Compound, Space group, Case, Theory, Remark, Result, experiment
B2 RuAl, Pm-3m, +2% uniaxial strain along [111], GGA-PBE, without LO-TO splitting, maximum zone-center phonon frequency (no LO-TO splitting) 314 1/cm, -
Ge2MoCrTe6, -, "2D sheet, biaxial strain ε_∥ = +1%", PET-OMat-S (machine-learned potential), -, strain-induced change in total energy 1.544 meV/atom; avg. in-plane σ_2D (tension > 0) 0.576 N/m, -
CuPt-ordered GaInSb2, -, at p = 8 GPa, GGA-PBEsol, -, unit cell dimension a 4.276 angstrom; lattice parameter c 21.07 angstrom; D_calc 6.393 g/cm3; average nearest-neighbour interatomic distance 2.584 angstrom; min. Sb–1NN distance 2.541 angstrom; d_max from Sb to its first coordination shell 2.699 angstrom, -
FeSi-type RuSi, P213, -, GGA-PBE, -, mean atomic volume 13.3 Å^3/atom, -
SnSiO4, Cc, "+2.4% uniaxial strain along [010], other dimensions held", GGA-PBEsol, -, electron effective mass 0.55 m₀, -
BiSb3Se4Te2, Pm, +2.4% biaxial strain parallel to (001), MACE-MPA-0+D3(BJ) (machine-learned potential), -, mean atomic volume 29.0 Å^3/atom, -
PbInLi2, Fm-3m, -, GGA-PBE, -, mean atomic volume 21.1 Å^3/atom, -
LiAlS2, P3m1, -, SevenNet-l3i5 (machine-learned potential), without LO-TO splitting, maximum zone-center phonon frequency (no LO-TO splitting) 578 1/cm, -
W3Mo2, Fmmm, -3% biaxial strain in the (001) plane, GGA-PBEsol, -, unit cell dimension a 3.051 angstrom; lattice parameter b 4.318 angstrom; lattice parameter c 22.84 angstrom; D_calc 16.41 g/cm3; average nearest-neighbour interatomic distance 2.644 angstrom; min. Mo–1NN distance 2.644 angstrom, -
Mo4Te3S5, Cm, -, GLLB-SC, -, electron effective mass 0.61 m₀, -
AlGa2ScO6, Cm, -, MACE-MPA-0 (machine-learned potential), -, formation energy per atom -2.64 eV atom⁻¹, -
CoCsTe2O8, C2/m, -, PBE+U, -, formation energy per atom -1.36 eV atom⁻¹, -
Co3RuSi4, R3, +1% biaxial strain parallel to (0001), GGA-PBE, -, ε_zz (z normal to the (0001) plane) -0.777 %, -
AlN, F-43m, "+1.6% biaxial strain in the (001) plane, other dimensions held", r²SCAN, -, static relative permittivity 8.3, "AlN (F-43m): static permittivity = 8.07 (film, from the ellipsometric dielectric function)"
ThOs2Si2, I4/mmm, "+3% uniaxial strain along [001], other dimensions held", GGA-PBEsol, without LO-TO splitting, maximum zone-center phonon frequency (no LO-TO splitting) 382 1/cm, -
TaScBa2O6, P4/mmm, -, SevenNet-0 (machine-learned potential), without LO-TO splitting, maximum zone-center phonon frequency (no LO-TO splitting) 709 1/cm, -
TiSiC2, P63mc, -, GGA-PBEsol, -, m_h* (harmonic average over directions) 0.738 m₀, -
MoSi3C4, Cm, -, WC, "doubtful: the average over energy may be far from the value at the Fermi level itself, and can even change the other way", density of electronic states g(E) within roughly 0.4 eV on either side of the Fermi level 0.235 states/eV per atom, -
HgZnSTe, P3m1, at 1.5 GPa, Stillinger-Weber (force field), -, lowest zone-center optical phonon frequency (negative if imaginary) 65.78 1/cm, -
HfNb5N6, R32, -, PW91, -, density of electronic states g(E) within roughly 0.4 eV on either side of the Fermi level 0.284 states/eV per atom, -
CdLa, Pm-3m, at the lattice parameters of LaZn, r2SCAN+rVV10, -, bulk modulus B_0 82 GPa, -
Cs3La3Si2Br4, Cc, -, LDA, -, m_h* (harmonic average over directions) 1.600 m₀, -
TiZr3O8, Amm2, -, GGA-PBEsol, -, mean atomic volume 10.8 Å^3/atom, -
ZrSi3O8, P3, uniaxial [0001] strain of +1.6%, rigid-ion Morse (force field), -, strain-induced change in total energy 2.313 meV/atom; uniaxial tensile stress (negative in compression) 2.482 GPa, -
WS2 (tungsten disulfide), -, "2D sheet, uniaxial strain ε_yy = +2%, y in-plane and ⊥ shortest lattice vector", GGA-PBEsol, without LO-TO splitting, maximum zone-center phonon frequency (no LO-TO splitting) 434 1/cm, -
Ge5As3, P4/mmm, "ordering with P4/mmm symmetry, 58% of pairs unlike", GGA-PBE, -, bulk modulus B_0 71 GPa, -
Fe4HfTi, F-43m, -, PET-OMat-S (machine-learned potential), -, mean atomic volume 13.5 Å^3/atom, -
Co6WTa, P-6m2, -, PET-OMat-S (machine-learned potential), -, mean atomic volume 11.8 Å^3/atom, -
GaAlSc2As4, P4/mmm, -, MS2, -, calculated bandgap energy 0.00 eV, -
Sn3SiO8, Pmmm, -, GGA-PBEsol, -, electron effective mass 0.21 m₀, -
NbMoCN, R3m, -, GGA-PBEsol, -, density of electronic states g(E) within roughly 0.2 eV on either side of the Fermi level 0.394 states/eV per atom; average band velocity magnitude at E_F 5.215 10⁵ m/s, -
GaIn2N3, P3m1, -, mBJ, -, calculated bandgap energy 1.20 eV, -